First-principles data

Crystal	Symmetry	Case	Theory	Remark	Result	experiment
MgCdTe2	I-42d	(110) surface, 6.9 Å film	PBE0@PBE	-	VBM depth below vacuum 6.32 eV	-
WMoO6	Amm2	sheet, 3 layers	rev-vdW-DF2	-	calculated band gap 0.00 eV	-
α-cristobalite SiO2	P43212	(001) surface, 8.8 Å film	PBEsol	-	VBM depth below vacuum 8.12 eV	SiO2 (amorphous): ionisation energy 9.4 eV
CdO	Fm-3m	-	PBE+D3(BJ)	-	Hill shear modulus 47.34 GPa; Hill-averaged Young's modulus 127.0 GPa; stiffness matrix element C11 201.5 GPa; stiffness matrix element C12 99.21 GPa; stiffness matrix element C44 44.95 GPa; Poisson's ratio (Voigt–Reuss–Hill average) 0.341	-
GaBN2	P3m1	tin atom occupying a gallium lattice site (site 1 of 3), on 1 of 12 sublattice sites	r2SCAN	-	calculated widest gap in the density of states around E_F 1.827 eV; calculated E_LUMO − E_HOMO 0.307 eV	-
ordered W0.125Mo0.875N	Pmm2	-	MACE-MPA-0 (machine-learned potential)	-	bulk elastic modulus 415 GPa	-
Li3Cl2Br	C2/m	tellurium atom occupying a bromine lattice site, on 1 of 5 sublattice sites	r2SCAN	-	M_tot per cell 0.999 μB; largest atomic spin magnetic moment 0.430 μB	-
1T-tantalum disulfide	P-3m1	ultrathin sheet, 1 monolayer	PBE	-	work function Φ 5.07 eV	TaS2 (P-3m1): work function 5.2 eV
ordered Cd0.5Hg0.5S	R3m	neutral fluorine interstitial defect, 28-atom host supercell, chemical potentials taken from the elemental phases	PBEsol	doubtful	ΔE_f -1.49 eV	-
Si3Ge	P-4m2	-	PET-OMAD-S (machine-learned potential)	-	Debye temperature from elastic constants 470.8 K	-
PdNi	C2/m	(001) slab, 4.3 Å thick film	MACE-MPA-0 (machine-learned potential)	-	surface energy σ 1.64 J/m²	-
Al4PAs2Sb	P3m1	(11-20) slab, 8.2 Å thick film	vdW-DF-cx	-	VBM depth below vacuum 5.09 eV	-
GaGe2SbTe5	P3m1	-	rev-vdW-DF2	-	density of states N(E) averaged over approximately E_F ± 0.4 eV 0.350 states/eV per atom	-
ordered PbTe0.25Se0.75	Pm-3m	-	rev-vdW-DF2	doubtful: it includes the strain energy of another functional's geometry	mixing enthalpy with respect to Fm-3m PbSe and Fm-3m PbTe 28.61 meV per atom	-
ordered In0.5Ga0.5Se	P-3m1	ultrathin sheet, thickness of 4 layers	PBE+D3(BJ)	-	effective mass of electrons 0.13 m_e	-
Al4SnO8	C2/m	neutral oxygen monovacancy (next to 1 Al), supercell size: 26 atoms	PBE0	-	calculated widest gap in the density of states around E_F 3.981 eV; calculated E_LUMO − E_HOMO 3.981 eV	-